DFT results

tetragonal KRuSn2O6 (P4/mmm) by DFT (PBEsol) (remark: doubtful: the gap is so narrow that the bands may be crossed or inverted) -> computed energy gap 0.09 eV
InB2N3 (Cmc21), -0.75% biaxial strain in the (100) plane by PBE0@PBE -> computed minimum direct band gap 2.995 eV
monoclinic InGaO3 (Cm), uniaxially strained by -1% along [010] by DFT (PBEsol) -> lattice constant a 12.24 Å, length of lattice vector b 3.145 Å, unit-cell edge length c 6.435 Å, ρ 6.489 g/cm3, mean nearest-neighbour (NN) spacing 1.951 Å, shortest Ga–neighbor distance in the first coordination shell 1.866 Å
trigonal In3GaSe2S2 (P3m1) by HSE06 hybrid DFT -> computed minimum direct band gap 1.330 eV
monoclinic TaMo3N4 (P2/m), uniaxially strained by +1.5% along [001] by r2SCAN meta-GGA -> d_max from Ta to its first coordination shell 2.205 Å, average transverse strain -0.384 %
β-indium(II) selenide by revPBE+D3(BJ) -> elastic modulus C33 42.17 GPa, elastic modulus C44 11.18 GPa, Poisson's ratio ν_H in the Hill approximation 0.280
rhombohedral HgZnSTe (R3m), at a pressure of 2 GPa by DFT-LDA -> mean atomic volume 25.1 A^3/atom
rhombohedral In2Al3As3Sb2 (R3m) by DFT-LDA (remark: doubtful: it includes the strain energy of another functional's geometry) -> formation energy -0.25 eV/atom
orthorhombic PNbSe4 (Cmmm) by DFT (PBE) -> formation energy -0.18 eV/atom
CaC2-type strontium acetylide by MACE-MPA-0 (machine-learned potential) -> arithmetic mean of the Voigt and Reuss shear moduli 18.97 GPa, Hill Young's modulus E_H 51.71 GPa, elastic modulus C11 102.2 GPa, elastic modulus C12 51.83 GPa, elastic modulus C13 12.90 GPa, elastic modulus C33 218.1 GPa
rhombohedral calcium carbodiimide (R-3m), sheared by +4.5% between the [0001] and [1-100] axes by DFT (PBE) -> conduction-band effective mass 0.62 mₑ
WO3 (Pm-3m), -1.5% uniaxial strain along [110] by DFT (PBEsol) -> ρ 7.043 g/cm3, mean nearest-neighbour (NN) spacing 1.897 Å, shortest W–neighbor distance in the first coordination shell 1.896 Å, d_max from W to its first coordination shell 1.901 Å, average transverse strain 0.517 %; vs experiment: unstrained WO3 (P21/c): density = 7.16 g/cm³
orthorhombic Cs2CuNbSe4 (Fddd), at a pressure of 0.5 GPa by HSEsol -> computed energy gap 2.52 eV
orthorhombic CoAgCu2 (Cmmm) by DFT (PBE) -> ρ 9.204 g/cm3, mean nearest-neighbour (NN) spacing 2.633 Å, lattice constant a 5.405 Å, length of lattice vector b 7.451 Å, unit-cell edge length c 2.633 Å, avg. NN distance at the Ag site (12 neighbors) 2.657 Å
tetragonal GeScInSe4 (I-4m2), (001) in-plane biaxial strain of +3% by revPBE -> mean density of states in a window of roughly ±0.2 eV centred on E_F 0.283 states/eV per atom, energy difference ΔE with respect to the unstrained lattice 16.60 meV/atom, mean in-plane stress σ_∥ (positive = tensile) 2.776 GPa
WCoIr (Imma) by SevenNet-l3i5 (machine-learned potential) -> formation energy -0.09 eV/atom
24R-carborundum (R3m), (10-10) in-plane biaxial strain of +2.4% by DFT (PBE) -> computed energy gap 1.43 eV; vs experiment: unstrained SiC (24-layer polytype, R3m): band gap = 2.73 eV (optical)
orthorhombic AuCuSn2 (Pnnm), (100)-plane biaxial strain: +3%, cell clamped out of plane by PBE+D3(BJ) -> mean density of states in a window of roughly ±0.2 eV centred on E_F 0.350 states/eV per atom, energy difference ΔE with respect to the unstrained lattice 21.53 meV/atom, mean in-plane stress σ_∥ (positive = tensile) 5.004 GPa
tetragonal Ba2TiMoO6 (P4/mmm), uniaxially strained by -3.6% along [110] by DFT (PBEsol) -> average transverse strain 1.010 %
GaAl3As4 (Amm2), -3% uniaxial strain along [100] by CHGNet 0.3.0 (machine-learned potential) -> energy difference ΔE with respect to the unstrained lattice 1.531 meV/atom, tension-positive uniaxial stress -0.701 GPa
AgGaSSe (Cc) by DFT-LDA -> m_h* (harmonic average over directions) 0.224 mₑ
trigonal BeZn2S2Se (P3m1) by DFT (PBEsol) -> m_h* (harmonic average over directions) 0.352 mₑ
GaAlNP (P3m1), +2.4% uniaxial strain along [11-20], other dimensions held by PET-OMat-S (machine-learned potential) -> softest optical mode frequency at q = 0 (negative if unstable) 108.9 1/cm
trigonal Ge2InGaTe5 (P3m1), (0001) in-plane biaxial strain of +1% by rev-vdW-DF2 -> energy difference ΔE with respect to the unstrained lattice 1.314 meV/atom, mean in-plane stress σ_∥ (positive = tensile) 0.675 GPa
hexagonal InGaS2 (P-6m2) by DFT-LDA (remark: doubtful: it includes the strain energy of another functional's geometry) -> formation energy -0.64 eV/atom
monoclinic ScGaO3 (C2/c) by DFT (PBEsol) -> conduction-band effective mass 0.45 mₑ
cubic Pd3Pt (Pm-3m), with the lattice vectors of Fe3Pt by DFT (PBE) -> mean nearest-neighbour (NN) spacing 2.641 Å, avg. NN distance at the Pd site (12 neighbors) 2.641 Å
Ti4SeS7, sheet, +1.5% uniaxial strain along a shortest lattice vector, other dimensions held by GFN1-xTB (tight binding) (remark: doubtful: the cells may differ in a second way, such as a distortion that only some of them made, so their differences needn't come from the stated change) -> energy difference ΔE with respect to the unstrained lattice 1.245 meV/atom, uniaxial stress as force per unit width (positive for tension) 0.767 N/m
MnFePtPd (Cmmm), -2% biaxial strain in the (001) plane by SevenNet-0 (machine-learned potential) (remark: doubtful: it relaxed to a cell whose proportions differ from the given one's by over 8%) -> mean atomic volume 12.8 A^3/atom
cubic Pb2FeNbO6 (Fm-3m) by PBE+U -> lattice constant a 8.093 Å
tetragonal Pb2HfZrO6 (P4/mmm) by DFT (PBEsol) (remark: without LO-TO splitting) -> ω_max(Γ) 764 1/cm
rhombohedral Bi2Te2Se (R-3m) by GFN1-xTB (tight binding) (remark: without LO-TO splitting) -> ω_max(Γ) 178 1/cm; vs experiment: highest zone-centre phonon = 155 cm⁻¹ (at 10 K, by Raman scattering, on a single crystal)